Calculated properties

Compound	Symmetry	Case	Functional	Remark	Result	lab value
rock-salt lithium iodide	-	-	r2SCAN	-	calculated band gap 5.08 eV	band gap 5.9 eV
lanthanum oxyselenide	P-3m1	-0.5% isotropic strain within the (10-10) plane	PET-OMAD-S (machine-learned potential)	-	volume 20.2 Å³/atom	unstrained La2O2Se (P-3m1): volume 20.44 Å³/atom (diffraction)
ordered Hf0.75Ti0.25O2	P-4m2	-	r2SCAN	doubtful: it includes the strain energy of another functional's geometry	formation energy -3.68 eV/atom	-
Pb2Sn2SeTe3	P4/mmm	-	MACE-MPA-0 (machine-learned potential)	-	elastic constant C44 11.70 GPa	-
delta-WN	P-6m2	-	PBEsol	-	density of states within about 0.2 eV of the Fermi level 0.494 states/eV per atom; mean Fermi velocity 7.251 10⁵ m/s	-
MnFe3	P-6m2	-	PBEsol	doubtful	energy relative to the Cmmm structure -79.29 meV/atom	-
Rb2GeF6	P-3m1	-	PBE	-	lattice constant a 5.961 Å; lattice constant c 4.956 Å; density 3.893 g/cm³; mean distance to the nearest neighbour 2.103 Å	a = 5.82, c = 4.79 Å (trigonal)
SnGeS2Se2	-	sheet, +2% uniaxial strain along a shortest lattice vector, other dimensions held	HSE06@PBE	-	electron affinity 5.55 eV	-
Ge2Si	C2/m	pressurized to 4 GPa	Tersoff (force field)	-	lowest optical phonon at the zone centre (negative if imaginary) 142.6 cm⁻¹	-
α-mercuric sulfide	-	-3% isotropic strain within the (0001) plane	PBE+D3(BJ)	-	volume 22.9 Å³/atom	unstrained HgS (P3221): volume 23.55 Å³/atom (diffraction)
ordered Hf0.5Ti0.5Se2	Pc	-	PBE	-	mean distance from the Se site to its first shell of neighbours 2.708 Å	-
NiAg2Al3	P4/mmm	+1.5% isotropic strain within the (001) plane	WC	-	density of states within about 0.2 eV of the Fermi level 0.260 states/eV per atom	-
ordered Zr0.5Ti0.5GeSi	F222	+1.5% isotropic strain within the (001) plane	PBEsol	-	volume 16.4 Å³/atom	-
TiWAl2	Pmmm	-	PBEsol	-	density 7.757 g/cm³; mean distance to the nearest neighbour 2.700 Å; lattice constant a 2.721 Å; lattice constant b 4.111 Å; lattice constant c 5.468 Å; mean distance from the W site to its 12 nearest neighbours 2.779 Å	-
Sc3In2N5	I4/mmm	-3% biaxial strain in the (001) plane	PBEsol	-	strain normal to the (001) plane 2.426 %	-
KAgIn2S4	I-4	-	PBE	-	calculated smallest direct gap 1.034 eV	-